* InGaS2, sheet: PBE (remark: doubtful) VBM depth below vacuum 6.19 eV
* MoNbW₂Ge₂Si₆ in Pm, -1% equibiaxial strain in (001): PBEsol lattice parameter a 6.422 Å, cell length b 3.202 Å, c-axis lattice parameter 8.035 Å, ρ 8.746 g cm⁻³, mean nearest-neighbour distance 2.607 Å, min. W–1NN distance 2.594 Å
* Ir₅Ru in C2/m: MACE-MPA-0 (machine-learned potential) volume per atom 14.3 Å3/atom
* PbSbAsO₆ in P312: PBE (remark: without LO-TO splitting) highest-frequency Γ mode without LO–TO splitting 654 1/cm
* AlIn₅As₆ in P-4m2: PBEsol calculated electronic band gap 0.00 eV
* VHfSe₄ in Pc: HSE06 magnetic moment per atom 0.17 μ_B/atom
* Sr2SnPbO6 in P4mm: PBEsol energy relative to the Pmm2 phase -0.54 meV per atom
* cobalt monoaluminide in R-3m, AFM, alternating (11-20) planes: PBE volume per atom 12.2 Å3/atom
* R-Nb2O5 in C2/m, +2% biaxial strain in the (001) plane, other dimensions held: WC (remark: doubtful: the result may owe much to the strain of another method's geometry) calculated lowest direct band-gap energy E_dir 2.817 eV; vs experimental value: unstrained Nb2O5 (orthorhombic, Pbam): band gap = 3.5 eV
* indium(II) telluride in P6₃/mmc, +0.8% strain applied along the [11-20] axis: LDA volume per atom 33.8 Å3/atom; vs experimental value: unstrained InTe (Fm-3m): volume = 29.22 Å³/atom (diffraction)
* Al4TeSe2S in P3, -1% biaxial strain in the (0001) plane: optB88-vdW calculated electronic band gap 1.27 eV
* GaB₂As₃ in Imm2: GW (G0W0 from PBEsol) calculated electronic band gap 1.11 eV
* TiMg₇ in Fm-3m: MACE-MPA-0 (machine-learned potential) polycrystalline longitudinal sound velocity 5.654 km s⁻¹, transverse wave speed cT in a polycrystalline solid 2.942 km s⁻¹, ΘD (elastic) 350.2 K
* InAg₃Au in R3m: PBEsol DOS within ~0.2 eV of EF 0.279 states/eV per atom
* platinum: PBEsol density of states at the Fermi energy 1.943 states/eV per atom, ⟨vF⟩ 4.277 10⁵ m/s, shear modulus (VRH average) 66.20 GPa, isotropic Young's modulus in the Voigt–Reuss–Hill (VRH) scheme 184.6 GPa, elastic modulus C11 360.2 GPa, elastic modulus C12 256.2 GPa; vs experimental value: shear modulus = 63 GPa, Young's modulus = 170 GPa (fcc), C11 = 346.7 GPa (fcc, 298 K), C12 = 250.7 GPa (single crystal, 300 K)
* ordered Si₀.₅Ge₀.₂₅Sn₀.₂₅ in P3m1, +1.6% strain applied along the [11-20] axis: PBEsol average lateral strain -0.359 %
* CuAuSb in P4/nmm: PET-OMat-S (machine-learned potential) elastic modulus C44 26.21 GPa
* MnCuZnAl in P4mm, +1.12% shear strain between [100] and [001]: PBE DOS within ~0.4 eV of EF 0.455 states/eV per atom, degree of spin polarisation around EF -20.70 %, largest atomic spin magnetic moment 2.818 μB, strain energy Es 0.500 meV per atom, shearing stress 1.075 GPa
* zinc germanium dinitride in P3m1, under biaxial strain of +2.4% in the (10-10) plane, other dimensions fixed: PBE mean nearest-neighbour distance 1.911 Å, min. Zn–1NN distance 2.010 Å, longest Zn–X distance (X = first-shell neighbor) 2.201 Å
* ordered Ga₀.₂Al₀.₈P in Imm2, at 0.5 GPa: PBEsol volume per atom 20.3 Å3/atom
* Fe₃Mn in P-6m2: r2SCAN (remark: doubtful) ⟨vF⟩ 3.251 10⁵ m/s
* Al₇Rh₃MoW in P312: PBEsol (remark: doubtful: it includes the strain energy of another functional's geometry) ΔHf -0.31 eV per atom
* Ta₃WSi₂Ge₂ in Pm: r2SCAN ρ 11.98 g cm⁻³, mean nearest-neighbour distance 2.591 Å, lattice parameter a 5.541 Å, cell length b 3.004 Å, c-axis lattice parameter 7.727 Å, lattice parameter β (conventional cell) 90.15 deg
* thorianite (thorium oxide), under biaxial strain of +2% in the (001) plane, other dimensions fixed: PBEsol (remark: doubtful) average electron effective mass 1.47 m_0
* PbZrSr₂O₆ in I4/m: MACE-MPA-0 (machine-learned potential) volume per atom 14.8 Å3/atom
* ordered GaP₀.₈As₀.₂ in R3m: SevenNet-l3i5 (machine-learned potential) ΔHf -0.40 eV per atom
* Cu2InAlO4 in P-3m1: PBE ρ 5.653 g cm⁻³, mean nearest-neighbour distance 1.920 Å, lattice parameter a 3.111 Å, c-axis lattice parameter 11.67 Å, mean distance between the indium site and the 6 closest atoms 2.156 Å
* ordered Hf₀.₂₅Ti₀.₇₅O₂ in P2, +2.25% equibiaxial strain in (001): GFN1-xTB (tight binding) calculated lowest direct band-gap energy E_dir 1.859 eV
* GaLiCs₂H₄F₂ in C2/m, -2% strain applied along the [001] axis: PBEsol (remark: without LO-TO splitting) highest-frequency Γ mode without LO–TO splitting 1500 1/cm
* ZnMgSSe in Pmm2: PBE lattice parameter a 4.017 Å, cell length b 4.052 Å, c-axis lattice parameter 5.724 Å, ρ 3.577 g cm⁻³, mean nearest-neighbour distance 2.433 Å
* SnTiHf₂S₈, atomically thin sheet, +0.8% in-plane biaxial strain: PBEsol VBM depth below vacuum 6.34 eV
* zinc(II) selenide: r2SCAN Tm 1616 K; vs experimental value: melting point = 1799 K (cubic)